A sheet of SiSbTe3 in R-3 (2 layers) was studied in HSE06+D3, where its calculated band gap equals 1.3 eV. When bulk SiSbTe3 (R-3) is measured, the band gap is 0.6 eV (powder, optical absorption edge).
Within PBEsol+SOC, a (001) film of ZrTiSn (about 8 Å thick (on the ordered crystal's own axes)) is found to have an average DOS within approximately ±0.2 eV of the Fermi level of 1.360 states/eV per atom, a largest atomic spin magnetic moment of 0.268 μ_B and a magnitude of the largest atomic orbital magnetic moment of 0.007 μ_B.
Within MS1, Zr8C5N in Immm (remark: doubtful: it includes the strain energy of another functional's geometry) is found to have a ΔH_mix relative to Zr4N3 (Cmmm) and Zr4C3 (Cmmm) of -12.18 meV per atom.
Within r2SCAN, full-Heusler Ba2AuSb is found to have a volume per atom of 35 Å³/atom.
Within rVV10, Bi substituting for Te in Pt2Se3Te in P2/m (1 in 4) is found to have an average DOS within approximately ±0.4 eV of the Fermi level of 0.324 states/eV per atom.
A thin (010)-oriented layer of Cu2SiS3 (about 11 Å thick (on the ordered crystal's own axes)) was studied in PBEsol, where its unit-cell edge length a equals 3.634 Å, its lattice constant b equals 5.203 Å, its average distance from each atom to its closest neighbor equals 2.143 Å and its vertical distance between the top and bottom atoms equals 9.103 Å.
Br substituting for S (site 1 of 3) in Ag3AsS4 in Pmn2_1 (1 in 16) was studied in MACE-MPA-0 (machine-learned potential), where its ΔE_sub equals -0.4 eV.
Gd2Ni12As7 in P-6 was studied in PBEsol, where its average DOS within approximately ±0.4 eV of the Fermi level equals 0.618 states/eV per atom, its spin polarisation near the Fermi level equals -7.77 % and its largest atomic spin magnetic moment equals 6.978 μ_B.
A (001) slab of perovskite EuCrO3 (8.0 Å film) was studied in PBEsol (remark: not the ground state), where its net spin moment equals 1.8 μ_B/atom.
A (100) slab of ScPt2Zn in I-4m2 (7.6 Å film) was studied in WC, where its E_vac − EF equals 4.3 eV.
Au substituting for Cd in Y2CdGe2 in P4/mbm (1 in 6) was studied in HSE06, where its average DOS within approximately ±0.4 eV of the Fermi level equals 0.260 states/eV per atom.
Within r2SCAN, a (110) slab of TiNbC2 in P4/mmm (6.6 Å film) is found to have an average DOS within approximately ±0.2 eV of the Fermi level of 0.261 states/eV per atom.
Within HSE06, a neutral Bi vacancy defect (site 2 of 2) in La8Bi4SbTe3 in R-3m (32-atom cell) is found to have an average DOS within approximately ±0.4 eV of the Fermi level of 0.398 states/eV per atom.
The neutral Ag self-interstitial in Au6AgSn in P-6m2 (24-atom cell) was studied in r2SCAN, where its average DOS within approximately ±0.4 eV of the Fermi level equals 0.255 states/eV per atom.
A (11-20) slab of Y2TeS in R3m (4.0 Å film) was studied in PBEsol, where its surface formation energy equals 1.0 J/m².
Al5GaN5P in R3 was studied in PET-OMat-S+D3(BJ) (machine-learned potential), where its heat of formation equals -1.1 eV per atom.
Within LDA, a neutral Sn vacancy (site 4 of 4) in ZrSn4S2Se8 in P3m1 (45-atom cell, from the pure elements) (remark: doubtful: it includes the strain energy of another functional's geometry) is found to have an energy of formation of 4.5 eV.
Within CAM-B3LYP, MoInF6 in R-3 is found to have a calculated width of the largest electronic gap close to EF of 6.516 eV, a calculated energy gap between occupied and unoccupied states of 6.516 eV and a largest atomic spin magnetic moment of 2.024 μ_B.
The (100) surface of GaAl4P2As3 in I-4m2 (5.9 Å film) was studied in HSE06, where its surface formation energy equals 0.9 J/m².
Within SevenNet-l3i5 (machine-learned potential), Ni substituting for Fe in La2FeIn8 in P4/mmm (1 in 4) (remark: not the ground state) is found to have a ΔE_sub of -0.9 eV.
Neutral C in an interstitial position in LaIrCoP2 in I-4m2 (25-atom cell) was studied in r2SCAN, where its average DOS within approximately ±0.4 eV of the Fermi level equals 0.557 states/eV per atom.
Within r2SCAN, Zn4Cd6SeSTe8 in P1 (remark: doubtful: it includes the strain energy of another functional's geometry) is found to have a ΔH_mix relative to Zn2Cd3SeTe4 (Cm) and Zn2Cd3STe4 (Cm) of 0.171 meV per atom.
Within LDA, the (101) surface of Fe8Si in I4/mmm (9.3 Å film) is found to have a net spin moment of 1.8 μ_B/atom.
A (100) slab of SrAg2SbAs in P4/nmm (11.5 Å film) was studied in HSE06 (remark: doubtful: it includes the strain energy of another functional's geometry), where its surface formation energy equals 0.6 J/m².
Within LDA, VCoSi in Pnma (remark: doubtful: it includes the strain energy of another functional's geometry) is found to have a heat of formation of -0.7 eV per atom.
Neutral antisite Hf on the In sublattice in Hf2InN in R3m (28-atom cell, from the pure elements) was studied in PET-OMat-S (machine-learned potential), where its energy of formation equals 0.5 eV.
PdAu2In in I-4m2 was studied in PET-OMAD-S (machine-learned potential), where its volume per atom equals 17 Å³/atom.
Within EAM (force field), Co4Pd8Ni3Pt in R3m is found to have a volume per atom of 13 Å³/atom.
Within optB86b-vdW, a neutral Ga vacancy defect in LaZn2GaGe in P4/nmm (40-atom cell) is found to have an average DOS within approximately ±0.4 eV of the Fermi level of 0.294 states/eV per atom.
Within HISS, the (11-20) surface of SrCu2Se2 in P-3m1 (6.2 Å film) (remark: doubtful: it includes the strain energy of another functional's geometry) is found to have a surface formation energy of 0.5 J/m².
Within TM, a neutral Hf vacancy defect in Hf2CSe MAX phase (32-atom cell, from the pure elements) (remark: doubtful: it includes the strain energy of another functional's geometry) is found to have an energy of formation of 4.2 eV.
Sr substituting for Yb in MgZn2-type YbOs2 (1 in 12) was studied in optB86b-vdW (remark: doubtful: it includes the strain energy of another functional's geometry), where its ΔE_sub equals 1.5 eV.